Crystal; Space group; System; Theory; Remark; Result; expt.
Cd4SeTe3; Pm; -; DFT (PBEsol); -; computed band gap E_g 0.42 eV; -
BiBa2NbO6; P4/mmm; -; DFT (PBE); -; formation energy from the elements -2.37 eV atom⁻¹; -
TlInBi2F8; Cm; ε_[100] = +1%, uniaxial; DFT (PBE); -; "lattice constant a 8.139 angstrom; unit-cell edge length b 8.151 angstrom; lattice constant c 8.118 angstrom; ρ_calc 5.483 g cm⁻³; mean nearest-neighbour (NN) spacing 2.305 angstrom; shortest center-to-vertex distance in the F coordination polyhedron 2.172 angstrom"; -
NiF2 (nickel(II) fluoride); R-3m; under an applied pressure of 3 GPa; DFT-LDA; -; magnetization M 0.67 μB per atom; -
Sc2GaAlO6; P-6m2; +1.6% [0001] uniaxial strain, lateral dimensions fixed; HSE06 hybrid DFT; -; computed lowest direct band-gap energy E_dir 4.966 eV; -
HfZr5N6; C2/m; +1.5% biaxial strain in (010), no Poisson relaxation; DFT (PBEsol); -; "D(E) averaged from about 0.4 eV below to about 0.4 eV above E_F 0.318 states/eV per atom; strain energy per atom 9.892 meV/atom; average in-plane stress (σ_xx + σ_yy)/2 (tensile > 0) 8.988 GPa"; -
Cs2Ge2Cl3Br3; Cm; +2.4% biaxial strain in the (001) plane; DFT-LDA; -; electron effective mass 0.12 m_e; -
ideal beta-cristobalite germania; -; -; DFT (PBEsol); -; cell volume per atom 20.9 Å³ per atom; GeO2 (P42/mnm): volume = 9.26 Å³/atom (diffraction)
Hf3Nb2Mo3N8; Pm; +3% uniaxial strain along [100], other dimensions held; rVV10; -; D(E) averaged from about 0.4 eV below to about 0.4 eV above E_F 0.412 states/eV per atom; -
WHfO4; Cmmm; -; PW91; -; D(E) averaged from about 0.2 eV below to about 0.2 eV above E_F 0.753 states/eV per atom; -
InGaAs2; P3m1; -; SevenNet-l3i5+D3(BJ) (machine-learned potential); -; cell volume per atom 25.7 Å³ per atom; -
MgCd2Te3; P3m1; -; DFT (PBEsol); without LO-TO splitting; highest Γ-point phonon frequency 256 cm⁻¹; -